First-principles data

1. titanium niobium molybdenum carbide Ti2NbMoC4 (R3m): optB88-vdW calculated bandgap 0.00 eV
2. alpha-tin (Fd-3m): DFT (LDA) density of states at the Fermi energy 0.086 states/eV per atom
3. indium monoselenide, nanosheet, ε = +4% along the shortest lattice translation, zero transverse strain: DFT (PBEsol) ionization energy 5.36 eV
4. rock-salt indium nitride: PET-OMat-S (machine-learned potential) longitudinal wave velocity of the polycrystalline aggregate 5.758 km/s, aggregate shear-wave velocity VS 3.326 km/s, Debye temperature ΘD from the average sound velocity 466.4 K; vs expt.: InN (P63mc): Debye temperature 660 K (calorimetric, fit over narrow temperature range, heat capacity Debye fit)
5. NbMnPb intermetallic (P-62m): DFT (PBEsol) formation energy from the elements 0.46 eV/atom
6. strontium hafnate (Imma), biaxially strained by +3% in the (001) plane: WC (remark: doubtful) reciprocal of the direction-averaged inverse hole effective mass 2.086 mₑ
7. W3Se5Te, nanosheet: vdW-DF-cx (remark: doubtful) electron affinity 3.61 eV
8. β-sodium disulfide (P6_3/mmc), biaxially strained by +1% in the (0001) plane: DFT (PBEsol) (remark: doubtful) static εr 8.1
9. MnCo3 (Pm-3m): rev-vdW-DF2 average DOS within approximately ±0.2 eV of the Fermi level 1.434 states/eV per atom, avg. Fermi velocity vF 2.688 10⁵ m/s, spin polarization near the Fermi level 34.70 %, maximum local spin moment 2.156 μB; vs expt.: Co0.75Mn0.25 (alloy, Fm-3m): ordered moment 0.6 μB (for Co, average moment)
10. Sn2TeSSe2, sheet, -0.75% biaxial strain in its plane: DFT (PBE) E_strained − E_unstrained 1.149 meV atom⁻¹, average in-plane stress σ2D (+ tensile, − compressive) -0.447 N/m
11. Ag5PS4I2 (Amm2): revPBE+D3(BJ) (remark: doubtful) reciprocal of the direction-averaged inverse hole effective mass 0.911 mₑ
12. Ge2SiN4 (Pm): PBE+D3(BJ) (remark: doubtful) reciprocal of the direction-averaged inverse hole effective mass 8.486 mₑ
13. NaIn2 (I4/mmm): DFT (r2SCAN) average DOS within approximately ±0.2 eV of the Fermi level 0.310 states/eV per atom, avg. Fermi velocity vF 9.442 10⁵ m/s
14. zinc-blende BP (F-43m), -1% uniaxial strain along [111]: GFN1-xTB (tight binding) cell volume per atom 11.9 Å³ per atom; vs expt.: unstrained BP (F-43m): volume 11.77 Å³/atom (diffraction)
15. indium gallium aluminum phosphide In3Ga3AlP7 (R3m): r²SCAN+D3(BJ) (remark: doubtful: it includes the strain energy of another functional's geometry) formation energy from the elements -0.43 eV/atom
16. CdHgZnS3 (P3m1), +2% biaxial strain in the (0001) plane, other dimensions held: DFT (PBE) lowest optical phonon frequency at Γ (imaginary shown as negative) 32.97 cm⁻¹
17. platinum palladium silicide Pt2PdSi (P2_1/m), with the lattice vectors of Pt2GeSi: DFT (PBEsol) average DOS within approximately ±0.2 eV of the Fermi level 0.490 states/eV per atom
18. 4H-silicon carbide (P6_3mc), +1.5% biaxial strain parallel to (0001), zero out-of-plane strain: DFT (PBE) E_strained − E_unstrained 8.349 meV atom⁻¹, average in-plane stress (tensile positive) 8.289 GPa
19. GST124, nanosheet: hybrid DFT (HSE06) calculated bandgap 0.63 eV
20. aluminum gallium nitride AlGa2N3 (Imm2), biaxially strained by +0.5% in the (001) plane: DFT (PBEsol) lowest optical phonon frequency at Γ (imaginary shown as negative) 174.8 cm⁻¹, mean clamped-ion dielectric constant 5.458, direction-averaged n(0) 2.336
21. L12 Ni3Ge (Pm-3m): DFT (PBEsol) cell volume per atom 11.0 Å³ per atom
22. In3GaAs3Sb (Pmm2): DFT (PBEsol) (remark: doubtful) Voigt–Reuss–Hill shear modulus 24.78 GPa, VRH Young's modulus 64.51 GPa, Poisson's ratio (Voigt–Reuss–Hill average) 0.302, Vickers hardness predicted by an empirical model 3.742 GPa, longitudinal wave velocity of the polycrystalline aggregate 3.955 km/s, aggregate shear-wave velocity VS 2.108 km/s
23. graphane (CH) (P-3m1), +1.5% [11-20]/[1-100] shear strain: DFT (LDA) calculated bandgap 3.34 eV
24. K2MgF4 (I4/mmm): PET-MAD-S 1.6 (machine-learned potential) formation energy from the elements -3.43 eV/atom